{"formula": "tetragonal Ga3Al4P2As5", "sg": "#119", "case": "point defect Vac_Ga⁰ (next to 2 As and 2 P), 28-atom cell", "xc": "PBEsol", "calculated max. energy gap near EF [eV]": 1.013, "calculated highest occupied to lowest unoccupied eigenvalue gap [eV]": 0.000}
{"formula": "Co4PtNi8", "sg": "C2/m", "case": "(110) surface, 9.6 Å film", "xc": "r²SCAN", "surface formation energy [J m⁻²]": 2.50}
{"formula": "Y6RhTe2", "sg": "P31m", "case": "neutral Rh interstitial, 27-atom cell", "xc": "HSE06", "density of states within about 0.4 eV of the Fermi energy [states/eV per atom]": 0.715}
{"formula": "orthorhombic CaZn2AlSn", "sg": "#22", "xc": "SG4", "mean atomic volume [Å³/atom]": 20.4}
{"formula": "hexagonal TiTaMo2Co12", "sg": "#187", "case": "point defect Ta_Mo⁰, 48-atom cell, from the pure elements", "xc": "HSE06", "remark": "doubtful: it includes the strain energy of another functional's geometry", "formation energy E_f [eV]": -1.46}
{"formula": "Pd2B", "sg": "Pnnm", "case": "Ni substituting for Pd, 6.25% Ni", "xc": "PBEsol", "density of states within about 0.4 eV of the Fermi energy [states/eV per atom]": 0.271}
{"formula": "trigonal BaRuSbO6", "sg": "#149", "xc": "WC", "highest spin moment of any atom [Bohr magnetons]": 1.821}
{"formula": "NbVO5", "sg": "Pnma", "xc": "r2SCAN0", "calculated max. energy gap near EF [eV]": 4.299, "calculated highest occupied to lowest unoccupied eigenvalue gap [eV]": 4.299}
{"formula": "(100) monoclinic W5Cr surface", "sg": "#12", "case": "9.3 Å film", "xc": "MS-B86bl", "calculated bandgap [eV]": 0.00}
{"formula": "Pd2Au5Ag2", "case": "(001) film, about 8 Å thick (on the ordered crystal's own axes), with Zn for the outermost Au", "xc": "HSE06", "density of states within about 0.2 eV of the Fermi energy [states/eV per atom]": 0.269}
{"formula": "(101) scheelite calcium tungsten oxide surface", "case": "9.5 Å film", "xc": "HSE06", "mean NN distance [Å]": 1.868, "film thickness (nucleus to nucleus) [Å]": 8.541, "shortest nearest-neighbor distance [Å]": 1.752}
{"formula": "(100) GdFeO3-type bismuth manganese trioxide surface", "case": "5.6 Å film", "xc": "HISS", "highest spin moment of any atom [Bohr magnetons]": 3.430}
{"formula": "(110) gadolinium chromate(V) zircon surface", "case": "7.6 Å film", "xc": "r²SCAN", "electron spin polarization in an energy window around EF [%]": 100, "highest spin moment of any atom [Bohr magnetons]": 6.763}
{"formula": "(001) tetragonal MgAgCu surface", "sg": "#129", "case": "10.0 Å film", "xc": "HSE06", "remark": "doubtful", "work function [eV]": 3.92}
{"formula": "monoclinic Sr2SI2", "sg": "#12", "xc": "r2SCAN+D3(BJ)", "bulk elastic modulus [GPa]": 19}
{"formula": "(101) tetragonal YCoSb2 surface", "sg": "#129", "case": "7.8 Å film", "xc": "HSE06", "calculated bandgap [eV]": 0.00}
{"formula": "monoclinic Fe5Al6", "sg": "#12", "case": "point defect Cr_Fe (8-fold site), 1 in 15", "xc": "PBEsol", "ΔE_sub [eV]": 1.16}
{"formula": "KVN2", "sg": "I41/amd", "xc": "r²SCAN", "calculated bandgap [eV]": 0.79}
{"formula": "ScNiGa2", "sg": "Cmcm", "experimental value": "a = 4.037, b = 9.552, c = 6.467 Å (diffraction, on the paper's own axes)", "xc": "r²SCAN", "lattice constant a [Å]": 4.010, "length of lattice vector b [Å]": 9.517, "c lattice constant [Å]": 6.412, "D_calc [g/cc]": 6.598, "mean NN distance [Å]": 2.490, "shortest nearest-neighbor distance [Å]": 2.427}
{"formula": "B1 lead(II) telluride", "case": "point defect W_Pb, 1 in 16", "xc": "r²SCAN", "lattice constant a [Å]": 6.495, "average distance from the impurity site to the 6 nearest atoms [Å]": 2.912, "volume change per atom [%]": -1.873}
{"formula": "(001) tetragonal HfTaSi surface", "sg": "#139", "case": "21.7 Å film", "xc": "r²SCAN", "surface formation energy [J m⁻²]": 2.08}
{"formula": "InAl2GaP3As", "sg": "Pm", "xc": "MS2", "mean atomic volume [Å³/atom]": 22.3}
{"formula": "(0001) hexagonal TaSn2 surface", "sg": "#181", "case": "12.3 Å film", "xc": "r²SCAN", "work function [eV]": 4.27}
{"formula": "monoclinic IrPtCo6Ni2", "sg": "#6", "xc": "HSE06", "density of states within about 0.4 eV of the Fermi energy [states/eV per atom]": 0.273, "electron spin polarization in an energy window around EF [%]": -14.79, "highest spin moment of any atom [Bohr magnetons]": 2.208}